Formula  Symmetry  System  Functional  Remark  Calculated lowest direct bandgap [eV]  measured
3R-MoSe2  R3m  -  TPSS  -  1.548  MoSe2 (P63/mmc): smallest direct gap = 1.54 eV (spectroscopic ellipsometry)
(100) ordered Zr₀.₅Ti₀.₅O₂ surface  I4̄m2  3.9 Å film  HSE06 hybrid DFT  -  5.620  bulk Zr0.5Ti0.5O2 (alloy, Pbcn): band gap = 3.65 eV (diffuse reflectance at room temperature)
(100) HgCd₂Mg₂TeSe₄ surface  C2  4.8 Å film  HSE06@PBE  -  2.100  -
(110) 3C-carborundum surface  -  9.3 Å film, hydrogen-capped  DFT (PBEsol)  -  1.901  bulk SiC (cubic, F-43m): smallest direct gap = 6.0 eV (300 K)
(010) Sc₂InBN₄ surface  Cm  6.9 Å film  HSEsol  doubtful: the cells may differ in a second way, such as a distortion that only some of them made, so their differences needn't come from the stated change  2.636  -
Sb₂Se₂Te  R3m  freestanding sheet, 1 layer  HSE06@PBE  -  1.288  -
MoWSe₃Te  C2/m  freestanding sheet, 1 layer  HSE06@PBE  -  1.849  -
(112̄0) wurtzite aluminium nitride surface  P6₃mc  7.8 Å film  DFT (PBE)  -  2.699  bulk AlN (P63mc): band gap = 6.02 eV (298 K, direct)
(112̄0) ordered Ge₀.₂₅Si₀.₇₅ surface  P3m1  7.7 Å film, hydrogen-capped  DFT (PBE)  -  2.119  -
NaGaSe2  I4/mcm  (101) surface, 9.9 Å film  MS2  -  2.439  -
Sb4S3Se3  Pmc21  sheet, 2 layers  HSE06@PBE  -  1.514  Sb4S3Se3 (alloy, Pnma): band gap = 1.33 eV (nanostructure, optical absorption)
ordered GaSe₀.₂₅S₀.₇₅  Cm  freestanding sheet, 2 layers  PBE0@PBE  -  3.494  -
In2TeSe  Cm  sheet, 1 layer  HSE06@PBE  -  2.130  -
stannic oxide  -  (110) slab, about 7 Å thick, with Zr for the outermost Sn  DFT (PBE)  -  1.869  -
Cd2ZnTe3  P3m1  (11-20) surface, 9.0 Å film  HSE06 hybrid DFT  -  2.389  -
(001) B1 rubidium chloride surface  -  16.3 Å film  PBE0@PBE  -  6.828  bulk RbCl (rock salt, Fm-3m): band gap = 8.5 eV (mostly low-temperature values)
(100) ordered Sn₀.₂₅Si₀.₇₅ surface  Pmn2₁  8.1 Å film, hydrogen-capped  r2SCAN meta-GGA  -  1.364  -
tetradymite Bi₂Te₂S  -  -  r2SCAN+D3(BJ)  -  0.585  band gap = 0.22 eV (polycrystal, from the Seebeck coefficient against temperature)
BeZnSe2  I-42d  (110) surface, 9.7 Å film  HSE06@PBE  -  3.502  -
WMoO6  Pm  sheet, 2 layers  rev-vdW-DF2  -  1.631  -
(112̄0) ZnCdBeSe₃ surface  P3m1  5.9 Å film  HSE06@PBE  -  2.907  -
lonsdaleite (carbon)  -  (101̄0) facet, 4.4 Å film, hydrogen-capped  non-SCC DFTB+LJ (tight binding)  -  8.683  bulk C (diamond, Fd-3m): smallest direct gap = 7.3 eV (Γ25'v to Γ15c)
low cristobalite (silicon dioxide)  -  (001) facet, 5.3 Å film  HSE06@PBE  -  5.268  bulk SiO2 (P42/mnm): optical gap = 8.75 eV (single crystal, 290 K, optical absorption threshold)
ordered Sn₀.₅Ge₀.₅O₂  P2₁/c  -  PBE0@PBE  -  2.696  -